{"formula": "cubic CuAlGe", "sg": "F-43m", "xc": "r2SCAN", "density of states within about 0.2 eV of the Fermi level [states/eV per atom]": 0.235, "mean Fermi velocity [10⁵ m/s]": 10.04}
{"formula": "hexagonal Zr3CoNi2Al3(10-10)", "sg": "P-62m", "case": "11.7 Å film", "xc": "r2SCAN+rVV10", "density of states within about 0.2 eV of the Fermi level [states/eV per atom]": 0.725}
{"formula": "trigonal ordered Hf0.8Zr0.2S0.4Se1.6", "sg": "P3m1", "case": "neutral V_{Se} center (site 6 of 8), 45-atom cell", "xc": "r2SCAN+D3(BJ)", "remark": "doubtful", "net spin moment of the cell [μB]": 0.043, "largest spin moment on one atom [μB]": 0.025}
{"formula": "niobium oxide dibromide", "case": "In_{Nb} center in a sheet, 1 in 8", "xc": "PBEsol", "ionization energy [eV]": 5.54}
{"formula": "tetragonal BiOBr", "sg": "P4/nmm", "case": "neutral Br vacancy, 24-atom cell, from the pure elements", "xc": "r2SCAN+D3(BJ)", "formation energy [eV]": 3.51}
{"formula": "alpha-platinum dioxide", "sg": "P-3m1", "experiment": "PtO2 (P-3m1): band gap 1.8 eV (nanostructure, quoted from Jin et al.)", "xc": "HSE06", "theoretical band gap [eV]": 2.89}
{"formula": "monoclinic Ga3AlN3P", "sg": "Pm", "case": "neutral V_{Ga} center (site 1 of 3), 32-atom cell, from the pure elements", "xc": "PBEsol", "formation energy [eV]": 3.70}
{"formula": "D022 vanadium trialuminide", "sg": "I4/mmm", "case": "Mn_{Al} center (site 1 of 2), 6.67% Mn", "xc": "BLYP", "density of states within about 0.4 eV of the Fermi level [states/eV per atom]": 0.498, "spin polarisation near the Fermi level [%]": 10.70, "net spin moment of the cell [μB]": 4.09, "largest spin moment on one atom [μB]": 3.161}
{"formula": "permingeatite (Cu3SbSe4)", "case": "As_{Sb} center, 1 in 4", "xc": "LDA", "density of states within about 0.4 eV of the Fermi level [states/eV per atom]": 0.380}
{"formula": "monoclinic ordered Mg0.75Zn0.25O", "sg": "Pm", "xc": "PBEsol", "formation energy [eV per atom]": -2.39}
{"formula": "monoclinic Ba6O5F", "sg": "C2/m", "case": "Se_{O} center (site 2 of 3), 1 in 15", "xc": "MACE-MPA-0 (machine-learned potential)", "substitution energy [eV]": 2.48}
{"formula": "Mo2SeTe3", "sg": "P2/m", "case": "sheet, 4 layers", "xc": "r2SCAN+rVV10", "electron affinity [eV]": 4.22}
{"formula": "trigonal titanium aluminide", "sg": "P3m1", "xc": "r2SCAN-L", "density of states within about 0.4 eV of the Fermi level [states/eV per atom]": 0.875}
{"formula": "Ca5Zn4Ge", "case": "(110)-oriented film, about 10 Å thick (on the ordered crystal's own axes), with Li for the outermost Ca", "xc": "HSE06", "theoretical band gap [eV]": 0.00}
{"formula": "hexagonal Y3NiIn5", "sg": "P-62m", "xc": "r2SCAN", "lattice constant a [Å]": 7.434, "lattice constant c [Å]": 4.412, "density [g/cm³]": 7.072, "mean distance to the nearest neighbour [Å]": 2.869, "shortest distance between two atoms [Å]": 2.817}
{"formula": "trigonal PtNi5", "sg": "P-3m1", "xc": "r2SCAN", "lattice constant a [Å]": 2.574, "lattice constant c [Å]": 12.21, "density [g/cm³]": 11.58, "mean distance to the nearest neighbour [Å]": 2.469, "shortest distance between two atoms [Å]": 2.445}